Crystal; Symmetry; Case; Theory; Remark; Calculated minimum direct energy gap [eV]; measured
Ga4Se3S; -; freestanding sheet; HSE06@PBE; -; 2.977; -
MoS2; -; freestanding sheet, constrained to the MoSe2 lattice; LDA (VWN); -; 1.377; -
tetragonal ZrO2; -; +2% equibiaxial strain in (110); GW (G0W0 from PBE); -; 5.496; ZrO2 (tetragonal, P42/nmc): smallest direct gap 5.87 eV (film, nanostructure, 5 nm layers in Al2O3 nanolaminate, Al2O3 absorption subtracted, optical transmission and reflection)
TlAlH4; C2/c; -; r²SCAN; -; 1.865; -
orthorhombic CaCl2; No. 58; -; optB88-vdW; -; 5.390; band gap 10.5 eV (single crystal, XPS and quantum yield)
vacancy-ordered double perovskite Rb2ZrCl6; Fm-3m; -; HSE06@PBE; -; 5.325; -
orthorhombic Si2As2O; No. 36; constrained to the Si2P2O lattice; PBE; -; 0.873; -
tetragonal Hg4MgSeTe4; No. 82; +1.5% [110] uniaxial strain; r²SCAN; doubtful: the gap is so narrow that the bands may be crossed or inverted; 0.121; -
zinc-blende ZnSe; -; +1% [111] uniaxial strain; GW (G0W0 from PBE); -; 2.309; unstrained ZnSe (sphalerite, F-43m): band gap 2.58 eV (at Γ)
monoclinic K6Si2O7; No. 14; +4.5% equibiaxial strain in (100); HSE03; -; 4.691; -
Mg3ZnSe4; P4/mmm; -; HSE06@PBE; -; 1.651; -
rhombohedral LaScBiAlO6; No. 146; +1.8% shear, axes [11-20] and [1-100]; optB88-vdW; -; 2.636; -
AlGa7P8; P-6m2; -; PBE+D3(BJ); -; 0.290; -
trigonal Ge3SSeTe; No. 156; -; WC; -; 0.350; -
cubic Cs2LiSbCl6; No. 225; at p = 4 GPa; PBE0; -; 4.957; -
zinc-blende GeC; F-43m; +1.2% uniaxial strain along [111]; GW (G0W0 from PBE); -; 3.723; -
trigonal Al6PAs5; No. 156; -; PBE0; -; 3.541; -
orthorhombic AlNbO4; No. 60; -1.2% equibiaxial strain in (001); r²SCAN; -; 3.316; -
trigonal InCu2GaO4; No. 164; -; LDA; -; 0.948; -
tetragonal TaNb2PO10; No. 99; -; PBEsol; -; 0.456; -
Se; P3121; +4.5% biaxial strain in the (0001) plane; HSE06@PBE; -; 1.622; unstrained Se (P3221): smallest direct gap 1.95 eV (at an unstated temperature)
MgS; F-43m; -; PBE0@PBE; -; 5.349; -
trigonal LaYO3; No. 164; -; HSE06@PBE; -; 5.726; -
rhombohedral InGaTe2; No. 160; -; revPBE; doubtful: the gap is so narrow that the bands may be crossed or inverted; 0.155; -